With LDA, we obtain for Fe2Co3Ni3 (P-4m2, No. 115) an average volume per atom of 10.2 Å^3/atom. Calculations on wurtzite AlN (P63mc) with LDA yield an average volume per atom of 10.3 Å^3/atom. As measured, it has a volume of 10.43 Å³/atom (diffraction). Calculations on Co3Pt2Ni3 (Pm) (+1.5% uniaxial strain along [010]) with PBEsol yield an average volume per atom of 12.0 Å^3/atom. With MACE-MPA-0 (machine-learned potential), we obtain for NiCuAl2 (P4/mmm, No. 123) an average volume per atom of 12.5 Å^3/atom. With PBE, we obtain for Mn2NiMgAl4 (Pmmm, No. 47) an average volume per atom of 14.1 Å^3/atom. With PBEsol, we obtain for InSbSeTe2 (Imm2, No. 44) (+1.2% biaxial strain parallel to (001)) an average volume per atom of 28.8 Å^3/atom. Calculations on SrLaFeTiO6 (F-43m, No. 216) (+0.75% uniaxial strain parallel to [111]) with PBEsol yield an average volume per atom of 11.2 Å^3/atom. Calculations on ordered Sn0.5Ge0.25Si0.25 (Pmm2, No. 25) (+1% biaxial strain parallel to (001)) with PET-OMat-S (machine-learned potential) yield an average volume per atom of 29.2 Å^3/atom. With LDA, we obtain for Ge2BiInS5 (P3m1) an average volume per atom of 20.8 Å^3/atom. With LDA, we obtain for MgZn4O5 (R3m) (-0.75% biaxial strain in the (0001) plane) an average volume per atom of 11.5 Å^3/atom. Calculations on ordered ZnSn0.5Ge0.5O3 (R3, No. 146) with PBE yield an average volume per atom of 10.8 Å^3/atom. Calculations on ScAlO3 (R32) (-0.75% biaxial strain in the (11-20) plane) with PBEsol yield an average volume per atom of 10.0 Å^3/atom. In experiments on unstrained ScAlO3 (Pnma), the volume is 9.30 Å³/atom (diffraction). Calculations on Pb2SiC (P-6m2, No. 187) with LDA yield an average volume per atom of 24.1 Å^3/atom. Calculations on HfO2 (P42/nmc) with revPBE yield an average volume per atom of 11.5 Å^3/atom. Experiment gives HfO2 (P21/c) a volume of 11.53 Å³/atom (diffraction). Calculations on Ni2AuSn (P4/mmm, No. 123) with PBE yield an average volume per atom of 15.0 Å^3/atom. Calculations on WS3 (tungsten trisulfide) (Pm-3m, No. 221) with rVV10 yield an average volume per atom of 26.1 Å^3/atom.